Simulation summary

PbF₂ (P6₃mc, #186) by GGA-PBEsol -> calculated energy gap 4.1 eV [observed: PbF2 (CaF2 type, Fm-3m): band gap 5.0 eV (approximate)]
SbIO₆ (R3̄, #148) by HSE06 -> calculated energy gap 3.0 eV
InCl (Cmcm) by HSE06 -> calculated energy gap 1.7 eV
Nb₃Co₃Sb₄ (I4̄3d, #220) by r²SCAN -> calculated energy gap 0.6 eV
Ta₂O₅ (C2, #5) by HSE06 -> calculated energy gap 3.8 eV [observed: Ta2O5 (phase not stated): band gap 3.9 eV]
LiCu₂NbS₄ (P4̄2m, #111) by r²SCAN -> calculated energy gap 1.8 eV
Nb3TeI7 (P3m1) by HSE06 -> calculated energy gap 1.2 eV
Sn₃PF₃ (R3c, #161) by G0W0 with spin-orbit coupling -> calculated energy gap 2.0 eV
BiRe₃O₁₂ (P6₃/m, #176) by HSE06 -> calculated energy gap 4.8 eV
RbGeCl₃ (R3m, #160) by HSE06 -> calculated energy gap 2.0 eV [observed: RbGeCl3 (P21/m): optical gap 3.9 eV (powder, UV-visible absorption edge)]
Cu₂CdBr₄ (I4̄, #82) by r²SCAN -> calculated energy gap 1.1 eV
K3LiI4 (R3m) by HSE06 -> calculated energy gap 5.0 eV
Rb₂PbGeBr₆ (Pc, #7) by GGA-PBE -> calculated energy gap 2.2 eV
MgPt₄Al₄ (P4/m, #83) by GGA-PBE -> calculated energy gap 0.0 eV
Tl2WO3F2 (Pmm2) by r²SCAN -> calculated energy gap 3.6 eV
Sm3SbO7 (Amm2) by HSE06 (remark: 4f levels left out) -> calculated energy gap 4.8 eV
Bi₂TeBr (R3̄m, #166) by optB86b-vdW -> calculated energy gap 0.0 eV
NH₄SbS₂ (C2/c, #15) by HSE06 -> calculated energy gap 2.4 eV
Mg(NH₂)₂ (Ibam, #72) by HSE06 -> calculated energy gap 4.1 eV
HgBeCl3 (P-1) by HSE06 -> calculated energy gap 3.9 eV
CaNbVO₆ (Cm, #8) by HSE06 -> calculated energy gap 4.1 eV
TmSF (P6₃/mmc, #194) by HSE06 (remark: 4f levels left out) -> calculated energy gap 3.5 eV
SbBr2F (Cm) by HSE06 -> calculated energy gap 3.6 eV
LiWN₂H₃ (P6̄m2, #187) by DD-r2SCANH with spin-orbit coupling -> calculated energy gap 2.4 eV
HgF₂ (Pnma, #62) by HSE06 -> calculated energy gap 2.7 eV
β-TeO₂ by HSE06 -> calculated energy gap 3.6 eV [observed: optical gap 3.7 eV (optical absorption)]
NdNbO₄ (P2₁/c, #14) by HSE06 (remark: 4f levels left out) -> calculated energy gap 4.8 eV
Li₂HgSiTe₄ (I4̄, #82) by HSE06 -> calculated energy gap 2.4 eV
MgIr₄Al₃ (P4/mmm, #123), non-spin-polarized by r²SCAN -> calculated energy gap 0.0 eV
LaTh₂ (R3̄m, #166) by r²SCAN -> calculated energy gap 0.0 eV
Cs₂TeSe₂ (Immm, #71) by HSE06 -> calculated energy gap 1.2 eV
Mn₂SnSeS₃ (Amm2, #38) by r2SCAN+rVV10 -> calculated energy gap 0.3 eV